DFT results

HfTiNS (No. 186) by HSEsol+SOC => calculated band gap 0.00 eV
ordered Zn0.5Hg0.5Se (No. 8), under uniaxial strain of +2% in the [001] direction, other dimensions fixed by DFT-LDA => calculated band gap 0.00 eV
ordered K2Se0.5Te0.5 (No. 166) by HSE06 hybrid DFT => calculated band gap 2.78 eV
SrTiO3 (strontium titanium oxide) (No. 74) by HISS => calculated band gap 4.10 eV [experiment: SrTiO3 (perovskite): band gap = 3.2 eV (approximate value)]
Th4N4Cl3F (Cm) by HSE06 hybrid DFT => calculated band gap 3.11 eV
BiOF (P63mc) by DFT (PBEsol) => calculated band gap 2.84 eV [experiment: BiOF (P4/nmm): band gap = 3.6 eV (direct)]
GaAl2N3 (gallium aluminum nitride) (No. 119) by HSE06 hybrid DFT => calculated band gap 4.48 eV [experiment: GaAl2N3 (alloy, P63mc): band gap = 4.87 eV (film, optical transmittance and reflectance)]
Ba2Bi2O2Se3 (No. 12) by HSE06 hybrid DFT => calculated band gap 1.92 eV